DFT results

We ran r²SCAN on Pb3Si4C2Ge5 (space group R3m) and found that its mass density is 6.064 g/cm3, its mean NN distance is 2.311 Å, its lattice constant a is 3.924 Å and its unit-cell parameter c is 69.08 Å.
We ran HISS on CrPt4Ni3 intermetallic (space group I4/mmm) (-3.6% uniaxial strain along [001], other dimensions held) and found that its total magnetic moment per atom is 0.96 μB/atom.
We ran MACE-MPA-0 (machine-learned potential) on V5Au7 intermetallic (space group C2/m) and found that its V/N is 16.1 Å3/atom.
We ran PBEsol on AgCu2AsTe3S (space group Cm) and found that its D(E) averaged from about 0.2 eV below to about 0.2 eV above EF is 0.205 states/eV per atom.
When CdI2-type zirconium ditelluride (-2% uniaxial strain along [11-20]) is calculated with r²SCAN+D3(BJ), the lattice constant a is 3.975 Å, the unit-cell parameter c is 6.734 Å, the mass density is 6.320 g/cm3, the mean NN distance is 2.892 Å, the distance from tellurium to the closest atom in its first coordination shell is 2.892 Å and the first-shell Te bond distance (max.) is 2.906 Å. In the lab, unstrained ZrTe2 (P-3m1) shows a density of 6.38 g/cm³. In the lab, unstrained ZrTe2 (octahedral coordination, P-3m1) shows a = 3.95, c = 6.63 Å.
When Fe2Rh3Pt2Ni intermetallic (space group Amm2) is calculated with r²SCAN (remark: doubtful: it includes the strain energy of another functional's geometry), the E_form is -0.07 eV/atom.
When Sc2Mn3Fe intermetallic (space group P63/mmc) is calculated with SevenNet-l3i5 (machine-learned potential), the bulk modulus is 144 GPa.
When ordered WSi1.5Ge0.5 (space group Amm2) is calculated with PET-OMAD-S (machine-learned potential), the bulk modulus is 208 GPa.
When ordered BiSbTe1.5S1.5 (space group Pm) is calculated with PET-MAD-S 1.6+D3(BJ) (machine-learned potential) (remark: without LO-TO splitting), the top zone-centre optical mode is 248 1/cm.
When Ba4PBiO (space group I4mm) is calculated with MACE-MPA-0 (machine-learned potential) (remark: without LO-TO splitting), the top zone-centre optical mode is 269 1/cm.
We ran PBEsol on Sc3Cd2In intermetallic (space group P4/mmm) (+1.2% biaxial strain in the (100) plane) and found that its D(E) averaged from about 0.2 eV below to about 0.2 eV above EF is 1.003 states/eV per atom, its energy difference ΔE with respect to the unstrained lattice is 0.966 meV/atom and its average of the two in-plane principal stresses (tension taken as positive) is 0.667 GPa.
We ran r²SCAN on Ga2Al2NAs3 (space group P-4m2) and found that its V/N is 19.5 Å3/atom.
When Ti2Au2C (space group R-3m) is calculated with MACE-MPA-0 (machine-learned potential), the G_VRH is 40.89 GPa, the Hill Young's modulus EH is 110.2 GPa, the C11 is 190.5 GPa, the C12 is 85.59 GPa, the C13 is 90.69 GPa and the C33 is 172.3 GPa.
When K2UO4 (potassium uranate) (space group Cmmm) is calculated with PBEsol, the εs is 7.2.
When AgCuAl2S4 (silver copper aluminum sulfide) (space group I-42m) (at 10 GPa) is calculated with HSE06, the computed band-gap energy is 3.05 eV.
When C4H20Cl6Ir2O6 (space group P-1) is calculated with r²SCAN+D3(BJ), the V/N is 11.0 Å3/atom.
We ran HSE06 on Ga2TeSe (space group Ima2) (+3% biaxial strain in the (001) plane, other dimensions held) and found that its computed band-gap energy is 0.72 eV. When GaTe0.5Se0.5 (alloy, monoclinic, C2/m) is measured, the band gap is 1.8 eV (nanostructure, photoluminescence).
When TiTaGaC (titanium tantalum gallium carbide) (space group P-3m1) (on the lattice of HfTaGaC) is calculated with r²SCAN, the power reflection coefficient at 589 nm is 50.53 %, the index of refraction at 589 nm is 3.708, the extinction coefficient at 589 nm is 2.796, the index of refraction at 193 nm is 1.699 and the extinction coefficient at 193 nm is 2.384.
When C16H16N2Te4 (space group P-1) is calculated with LDA, the CBM effective mass is 0.99 mₑ.
We ran MACE-MPA-0 (machine-learned potential) on Sr9Cd4Bi9 (space group Pbam) (+2% biaxial strain in the (010) plane) and found that its V/N is 36.5 Å3/atom.
When PdAuSb2 (space group P-3m1) is calculated with PBEsol, the D(E) averaged from about 0.2 eV below to about 0.2 eV above EF is 0.417 states/eV per atom and the mean Fermi velocity ⟨vF⟩ is 7.590 10⁵ m/s.
When BaOsPtO6 (barium osmium platinum oxide) (space group P-31c) is calculated with MACE-MPA-0 (machine-learned potential), the C44 is 28.99 GPa, the Voigt-Reuss-Hill Poisson ratio ν_VRH is 0.342, the speed of sound (longitudinal, polycrystalline) is 4.356 km s⁻¹, the transverse wave speed cT in a polycrystalline solid is 2.134 km s⁻¹ and the Debye temperature ΘD from the average sound velocity is 283.9 K.
When Sr2AuP (strontium gold phosphide) (space group R3m) is calculated with HSE06, the computed band-gap energy is 1.06 eV.
We ran HSE06 on Pb3MgSnSe5 (lead magnesium tin selenide) (space group R3m) and found that its computed band-gap energy is 0.49 eV.
When Nb3Cr intermetallic (space group Immm) is calculated with PBEsol, the E_form is 0.07 eV/atom.
When Ca2LaIr intermetallic (space group Cmcm) is calculated with SevenNet-0 (machine-learned potential), the E_form is -0.42 eV/atom.
We ran r²SCAN on Mg5HgS4Se2 (space group P3m1) (-3% biaxial strain in the (11-20) plane) and found that its lowest photon energy hν with α ≥ 10 μm⁻¹ is 3.658 eV, its power reflection coefficient at 589 nm is 15.25 %, its index of refraction at 589 nm is 2.261, its extinction coefficient at 589 nm is 0.195, its index of refraction at 193 nm is 2.858 and its extinction coefficient at 193 nm is 1.526.
When CaMnWO6 (calcium manganese tungsten oxide) (space group P312) is calculated with r²SCAN, the bulk modulus is 119 GPa.
We ran sX-LDA on Pb2SnS3 (lead tin sulfide) (space group Pmmn) (-1% biaxial strain in the (001) plane) and found that its computed band-gap energy is 0.83 eV.
We ran PBEsol on Cr3Si-type Ti3Pt and found that its V/N is 15.4 Å3/atom. Measurements on Ti3Pt (Pm-3n) find a volume of 15.91 Å³/atom (diffraction).
We ran OFR2 on SrPtTl6 (space group P4/mmm) and found that its computed band-gap energy is 0.00 eV.
When Ti2Rh2Co2ZnAl (space group Imma) is calculated with PBEsol, the bulk modulus is 208 GPa.